compound	space group	case	method	remark	result	measured
C15 V2Zr	Fd-3m, #227	-	PET-OMAD-S (machine-learned potential)	-	volume 15.9 Å^3/atom	volume = 17.01 Å³/atom (diffraction)
PtHfSi2	Pmn2_1, #31	-1.5% biaxial strain in the (100) plane	GGA-PBE	-	first-shell Si bond distance (max.) 2.869 Å; strain component in the direction normal to (100) 1.735 %	-
KHgCl3	Pm-3m	-	revPBE+D3(BJ)	doubtful	electronic density of states near the Fermi level (within about 0.2 eV) 0.052 states/eV per atom	-
SnGeSSe	P3m1, #156	-	GGA-PBEsol	-	bulk modulus 29 GPa	-
Ga3BP4	R3m, #160	-	r²SCAN	doubtful: it includes the strain energy of another functional's geometry	formation energy -0.32 eV per atom	-
SnSi2GeO8	P2, #3	-	GGA-PBEsol	-	average electron effective mass 0.29 m0	-
ferroelectric LiNbO3	R3c	+2% uniaxial strain along [11-20], other dimensions held	GGA-PBEsol	-	average distance from each atom to its closest neighbor 1.922 Å; shortest bond length from Nb to its first coordination sphere 1.878 Å; first-shell Nb bond distance (max.) 2.138 Å	-
Y3VO6	Cmc21	-	PBE+U	-	formation energy -3.60 eV per atom	-